Simulation summary

OTi6 (P-31m, trigonal), uniaxial [11-20] strain of +1% by DFT (PBEsol) => volume 14.9 Å³/atom; vs experiment: unstrained OTi6 (P-31m): volume 15.43 Å³/atom (diffraction)
Pt8Sn (I4/mmm, tetragonal) by r2SCAN meta-GGA => formation energy -0.17 eV/atom
F6InNa2Tl (R3, rhombohedral), sheared by +1.5% between the [0001] and [11-20] axes by r2SCAN meta-GGA => energy relative to the unstrained cell 0.148 meV/atom, shear stress 0.198 GPa
ZrSnO4 (P21/c) by HSE06 hybrid DFT => calculated smallest direct gap 4.400 eV
Br6CsLiTe (P312, trigonal) by DFT (PBEsol) => static dielectric constant 8.7
AgCl6Cs2Tl (Fm-3m, cubic) by r2SCAN meta-GGA => highest zone-centre vibration of the computed cell 239.2 cm⁻¹
AuFe4Zr (F-43m, cubic), ε_biax = -0.5% in the (001) plane by r2SCAN meta-GGA (remark: without LO-TO splitting) => highest zone-center phonon frequency 360 cm-1
S2Sn (R-3m, rhombohedral), uniaxial [1-100] strain of +4.5% by rVV10 (remark: without LO-TO splitting) => highest zone-center phonon frequency 318 cm-1; vs experiment: unstrained S2Sn (P-3m1): highest zone-centre phonon 339 cm⁻¹ (single crystal, room-temperature far-infrared reflectivity)
BrF2Rb (R-3m, rhombohedral) by HISS => lowest optical phonon at the zone centre (negative if imaginary) 69.87 cm⁻¹
AlCaOY2 (P4/mmm, tetragonal) by DFT (PBEsol) => formation energy -1.41 eV/atom
Al2InN4Y (I-4, tetragonal) by B3PW91 => calculated smallest direct gap 3.759 eV
MgSe3Zn2 (Cm, monoclinic) by DFT (PBEsol) => bulk modulus 58 GPa
PbSiSnSr2 (Pm, monoclinic), ε_biax = -1.2% in the (010) plane by DFT (PBEsol) => volume 29.6 Å³/atom
C3Y4 (I-43d, cubic) by HLE16 => calculated band gap 0.75 eV
α-B (R-3m), at 7.5 GPa by PET-OMAD-S (machine-learned potential) => volume 6.9 Å³/atom; vs experiment: B (R-3m) at ambient pressure: volume 7.32 Å³/atom (diffraction)
chalcopyrite CuInTe2, uniaxial [100] strain of -3%, laterally clamped by PET-OMAD-S (machine-learned potential) (remark: without LO-TO splitting) => highest zone-center phonon frequency 198 cm-1
HgS5Sn4 (R-3m, rhombohedral) by HSE06 hybrid DFT => calculated band gap 0.21 eV
AlCTi3 (Pm-3m, cubic), ε_biax = +2.4% in the (001) plane by DFT-LDA (remark: without LO-TO splitting) => highest zone-center phonon frequency 750 cm-1
Ta2W2Cu (I4/mmm) by r2SCAN meta-GGA => formation energy 0.06 eV/atom
Fe2InNb (Fm-3m, cubic), ε_biax = +1% in the (110) plane by MACE-MPA-0 (machine-learned potential) => lowest optical phonon at the zone centre (negative if imaginary) 155.8 cm⁻¹
AgCu3Ta6 (Amm2, orthorhombic) by DFT (PBEsol) => formation energy 0.07 eV/atom
O2SrZn (Pnma, orthorhombic), external pressure of 8 GPa by rigid-ion Morse (force field) (remark: without LO-TO splitting) => highest zone-center phonon frequency 794 cm-1
Mg3Rh4V (R-3m, rhombohedral) by DFT (PBEsol) => phonon-limited resistivity at 300 K 18.4 μΩ cm
pyrochlore Lu2V2O7 (Fd-3m), at 6 GPa by r2SCAN meta-GGA => volume 10.7 Å³/atom
As6GaInY4 (Cm, monoclinic) by MACE-MPA-0 (machine-learned potential) => shear modulus (Hill average) 13.87 GPa, Young's modulus (Hill average) 38.06 GPa, Poisson's ratio (Hill average) 0.372, longitudinal speed of sound in a polycrystal 3.821 km/s, transverse speed of sound in a polycrystal 1.724 km/s, elastic Debye temperature 187.6 K
HfZr2Pd (P4/mmm) by r2SCAN+D3(BJ) => formation energy -0.36 eV/atom
B33 NiTi, ε_biax = -1% in the (001) plane by HSEsol => density of states within about 0.2 eV of the Fermi level 0.240 states/eV per atom, mean Fermi velocity 4.070 10⁵ m/s, energy relative to the unstrained cell 1.700 meV/atom, mean in-plane stress, positive in tension -2.408 GPa
S4Sr (P2/m, monoclinic) by HSE06 hybrid DFT (remark: doubtful: it relaxed to a cell whose proportions differ from the given one's by over 8%) => density of states within about 0.2 eV of the Fermi level 0.287 states/eV per atom
Ag2Au3In (P-6m2, hexagonal) by r2SCAN+SOC => formation energy 0.02 eV/atom
Br2ClI3Rb2Zr (Cm, monoclinic), uniaxial [001] strain of +2% by vdW-DF3-opt2 => energy relative to the unstrained cell 0.894 meV/atom, uniaxial stress, positive in tension 0.384 GPa
GaTaO4 (C2/m) by DFT-LDA (remark: doubtful) => mean electron effective mass 1.44 m_e
Al2BGa3N6 (P3m1, trigonal) by DFT-LDA => volume 10.2 Å³/atom